First-principles data

With PBE+D3(BJ), we obtain for Ta at the Ti position (Ta_Ti) in TiSnS₂Se₂ (P3m1, #156) (1 of 4 replaced) a substitutional energy of 0.8 eV.

With DFT-PBE, we obtain for Zr at the Lu position (Zr_Lu) in LuCu₅ (I4̄m2, #119) (biaxial ε∥ = -2% on (001), doping level 1/4) (remark: doubtful: it includes the strain energy of another functional's geometry) a substitutional energy of 0.2 eV.

Calculations on BaSrHfZrO6 (C2/c) with MACE-MPA-0+D3(BJ) (machine-learned potential) yield a mean atomic volume of 14 Å3/atom.

With AM05, we obtain for ZrNb3Si2C6 (P3m1) a density of states within about 0.4 eV of the Fermi energy of 0.288 states/eV per atom.

With DFT-PBE, we obtain for a WPdSi(001) slab (Pnma, #62) (14.9-Å-thick slab) an E_vac − EF of 4.6 eV.

Calculations on an ordered Hg₀.₅Zn₀.₅S₀.₅Se₀.₅(112̄0) slab (R3m, #160) (16.3-Å-thick slab) with DFT-HSE06 yield a calculated electronic band gap of 1.7 eV.

Calculations on a (110) film of CdO (about 14 Å thick) with DFT-PBE yield a calculated electronic band gap of 0.3 eV.

With MACE-MPA-0 (machine-learned potential), we obtain for a Ga₅AlN₆(101̄0) slab (P31m, #157) (14.3-Å-thick slab) a surface energy σ of 1.6 J m⁻².

Calculations on a ScNbSi₄(110) slab (F222, #22) (6.4-Å-thick slab) with DFT-PBEsol yield a surface energy σ of 2.2 J m⁻².

Calculations on Ta₃MoWC₅ (Imm2, #44) with DFT-PBEsol (remark: doubtful: the cell and its end members may not have kept one structure) yield an alloy formation enthalpy from the Immm parent compounds Ta₃Mo₂C₅ and Ta₃W₂C₅ of -1.094 meV/atom.

With PBE+D4, we obtain for a (110) film of InP (about 10 Å thick, with N for the outermost P) a conduction band minimum below the vacuum level of 4.6 eV.

Calculations on a VMoNi₄(100) slab (C2/m, #12) (6.3-Å-thick slab) with DFT-PBEsol yield a calculated electronic band gap of 0.0 eV.

Calculations on an ordered Cd₀.₅Zn₀.₅Se(112̄0) slab (R3m, #160) (16.8-Å-thick slab) with HSE06@PBE yield a valence band maximum below the vacuum level of 6.2 eV.

With PET-OMat-S (machine-learned potential), we obtain for In at the Mo position (In_Mo) in ordered W₀.₅Mo₀.₅Te₂ (P6̄m2, #187) (1 of 4 replaced) (remark: doubtful: it includes the strain energy of another functional's geometry) a substitutional energy of 2.5 eV.

With rev-vdW-DF2, we obtain for ordered Sn₀.₅Ge₀.₅Se₀.₅S₀.₂₅Te₀.₂₅ (Pm, #6) a mean atomic volume of 26 Å3/atom.

Calculations on the (110) face of SnS₂ (tin disulfide) (I4̄2d, #122) (7.8-Å-thick slab) with HSE06@PBE yield a calculated minimum direct band gap of 2.740 eV. Experiment gives bulk SnS2 (CdI2 type (C6), P-3m1) a smallest direct gap of 2.88 eV (direct transition, optical absorption).

Calculations on Ru at the Cu position (Ru_Cu) in LaCu₂Ge₂ (I4/mmm, #139) (1 of 10 replaced) with DFT-PBE yield a density of states within about 0.4 eV of the Fermi energy of 0.369 states/eV per atom.

Calculations on the neutral Mg self-interstitial (Mgᵢ) in SrMg₂Bi₂ (P3̄m1, #164) (30 atoms/cell) with DFT-r2SCAN yield a max. atomic spin moment ms of 0.000 Bohr magnetons.

Calculations on a sheet of GeC (P-6m2) (1 layer) with rSCAN yield a conduction band minimum below the vacuum level of 2.8 eV.

With DFT-PBE, we obtain for Si at the Ga position (Si_Ga) in Ta₃Ga₂ (P4/mbm, #127) (Si doping level: 25%) a density of states within about 0.4 eV of the Fermi energy of 0.322 states/eV per atom.

Calculations on a SrPtSi(001) slab (P2₁3, #198) (12.9-Å-thick slab) with WC yield a density of states within about 0.2 eV of the Fermi energy of 0.429 states/eV per atom.

Calculations on ZrGeO4 (I41/a) with DFT-PBEsol yield a mean atomic volume of 10 Å3/atom. In the lab, ZrGeO4 (I41/a) shows a volume of 10.41 Å³/atom (diffraction).

With DFT-HSE06, we obtain for an atomically thin sheet of WSe₂ (tungsten diselenide) a valence band maximum below the vacuum level of 5.5 eV.

Calculations on a neutral Ga vacancy defect (Vac_Ga) (site 2 of 4) in ordered GaTe₀.₇₅Se₀.₂₅ (P3m1, #156) (32 atoms/cell) with r2SCAN+D3(BJ) (remark: doubtful) yield a total magnetization of the cell of 0.334 Bohr magnetons and a max. atomic spin moment ms of 0.043 Bohr magnetons.